DFT results

1. VNbCN [P4/mmm, tetragonal], -1.2% isotropic strain within the (001) plane: GGA-PBEsol V/N 9.6 Å3/atom
2. CdBi2 [I4_122, tetragonal]: PET-MAD-S 1.6 (machine-learned potential) minimum optical phonon frequency ω_min at the Γ point (imaginary modes negative) 23.12 cm⁻¹
3. LiCaInF6 [P-31c, trigonal]: GGA-PBE lattice parameter along the a axis 5.366 Å, c-axis lattice parameter 9.995 Å, crystallographic density D_x 3.675 g/cm³, nearest-neighbor distance averaged over all atoms 2.107 Å
4. octalithium plumbate (Li8PbO6) [R-3, rhombohedral]: PBE0@PBE theoretical minimum vertical band gap 4.924 eV
5. AuAgCd2 [Fm-3m, cubic]: PBEsol+D3(BJ) DOS within ~0.2 eV of E_F 0.255 states/eV per atom, mean Fermi velocity ⟨v_F⟩ 14.53 10⁵ m/s
6. La2BiF2Cl [P4mm, tetragonal]: GGA-PBE ΔE_f -2.59 eV atom⁻¹
7. HfRu2IrO8 [Pmmm, orthorhombic], +1.5% isotropic strain within the (100) plane: GGA-PBE DOS within ~0.4 eV of E_F 0.598 states/eV per atom, E_strain 5.722 meV per atom, half-trace of the in-plane stress tensor (compression negative) 5.500 GPa
8. face-centered cubic platinum: RPBE V/N 15.8 Å3/atom [experimental value: volume = 15.09 Å³/atom (diffraction)]
9. CoAl2O4 [Fd-3m], -3.6% uniaxial strain along [110], other dimensions held: DFT-LDA max. atomic spin moment m_s 2.410 μB, E_strain 14.49 meV per atom, longitudinal stress in uniaxial tension (+) or compression (−) -13.79 GPa [experimental value: unstrained CoAl2O4 (spinel, Fd-3m): ordered moment = 2.4 μB (powder, for Co, 1.6 K, zero-field 59Co NMR with measured hyperfine coupling)]
10. TiMo [Pm-3m, cubic]: DFT-LDA V/N 14.8 Å3/atom
11. AgCuGa2Se4 [I-4], -2% biaxial strain in the (001) plane: PET-MAD-S 1.6 (machine-learned potential) V/N 23.0 Å3/atom
12. tetragonal lead titanate [P4mm, tetragonal], -1% isotropic strain within the (110) plane: optB88-vdW (remark: doubtful) electron effective mass 0.85 m₀
13. LuScO2Br2 [P4mm, tetragonal], -3.6% isotropic strain within the (001) plane: PBE+D3(BJ) total (electronic + ionic) dielectric constant 14.5
14. AlB3N4 [C2/m, monoclinic], at 6 GPa: PBE+D3 theoretical minimum vertical band gap 2.141 eV
15. wurtzite MgTe [P63mc], +1.5% biaxial strain in the (0001) plane: GGA-PBE lattice parameter along the a axis 4.676 Å, c-axis lattice parameter 7.406 Å, crystallographic density D_x 3.598 g/cm³, nearest-neighbor distance averaged over all atoms 2.826 Å, shortest bond length from Te to its first coordination sphere 2.826 Å, longest Te bond length in the first coordination shell 2.838 Å [experimental value: unstrained MgTe (wurtzite, P63mc): a = 4.52, c = 7.33 Å, density = 3.85 g/cm³]
16. La2CrO4 [I4/mmm]: GGA-PBE (remark: doubtful) magnetic moment per atom 0.35 μ_B/atom